Calculated properties

Ta₃B₄ (space group Immm) was studied in rev-vdW-DF2, where its cell volume per atom equals 10 Å³/atom. Measurements on it find a volume of 10.30 Å³/atom (diffraction). copper(I) phosphide (Cu₃P) (space group P6₃cm) was studied in rev-vdW-DF2, where its cell volume per atom equals 13 Å³/atom. In experiments on it, the volume is 12.61 Å³/atom (diffraction). RuO2 (space group P42/mnm) was studied in rev-vdW-DF2 (remark: open d shells are described poorly without a U), where its cell volume per atom equals 10 Å³/atom. As measured, RuO2 (P42/mnm) has a volume of 10.46 Å³/atom (diffraction). Within rev-vdW-DF2, Pd₃P (space group Pnma) is found to have a cell volume per atom of 15 Å³/atom. Experimentally, it has a volume of 14.35 Å³/atom (diffraction).